{"compound": "SbAlF6", "space_group": "R-3", "method": "PET-OMat-S (machine-learned potential)", "volume [Å³ per atom]": 15.0}
{"compound": "rhombohedral Hf2InN", "space_group": "#160", "method": "DFT-r2SCAN", "volume [Å³ per atom]": 16.8}
{"compound": "cubic PdIn2", "space_group": "#225", "method": "DFT (LDA)", "volume [Å³ per atom]": 20.7}
{"compound": "orthorhombic CoB (cobalt monoboride)", "space_group": "#63", "method": "r2SCAN-L", "volume [Å³ per atom]": 7.7, "experiment": "CoB (Pnma): volume = 7.86 Å³/atom (diffraction)"}
{"compound": "TiWVC3", "space_group": "P3m1", "method": "HSE12s", "volume [Å³ per atom]": 9.5}
{"compound": "Sc2HfN", "space_group": "Immm", "method": "PET-OMat-S (machine-learned potential)", "volume [Å³ per atom]": 18.0}
{"compound": "Sb2Se", "space_group": "P4/nmm", "method": "SCAN+rVV10", "volume [Å³ per atom]": 26.9}
{"compound": "tetragonal WFe2Ni", "space_group": "#123", "system": "at 2.5 GPa", "method": "DFT-r2SCAN", "volume [Å³ per atom]": 11.7}
{"compound": "MgRh5", "space_group": "R32", "system": "-2.4% biaxial strain in the (0001) plane", "method": "PET-OMat-S (machine-learned potential)", "volume [Å³ per atom]": 14.0}
{"compound": "Nb2VMn3", "space_group": "P4/mmm", "system": "+2% biaxial strain in the (110) plane", "method": "DFT-r2SCAN", "volume [Å³ per atom]": 13.7}
{"compound": "monoclinic Ta3Mo", "space_group": "#10", "method": "DFT-r2SCAN", "volume [Å³ per atom]": 17.4}
{"compound": "trigonal TiSi2C3", "space_group": "#156", "system": "-2% uniaxial strain along [0001]", "method": "DFT-r2SCAN", "volume [Å³ per atom]": 11.1}
{"compound": "cubic Pt (platinum)", "space_group": "#229", "method": "N12", "volume [Å³ per atom]": 15.3, "experiment": "Pt (Fm-3m): volume = 15.09 Å³/atom (diffraction)"}
{"compound": "HfGe2", "space_group": "Cmcm", "system": "-0.75% biaxial strain in the (001) plane", "method": "HISS", "volume [Å³ per atom]": 17.4, "experiment": "unstrained HfGe2 (Cmcm): volume = 18.03 Å³/atom (diffraction)"}
{"compound": "rhombohedral Ag2CaSrCl6", "space_group": "#146", "method": "MACE-MPA-0 (machine-learned potential)", "volume [Å³ per atom]": 28.0}
{"compound": "monoclinic KLiSnS2", "space_group": "#12", "method": "DFT-r2SCAN", "volume [Å³ per atom]": 26.8}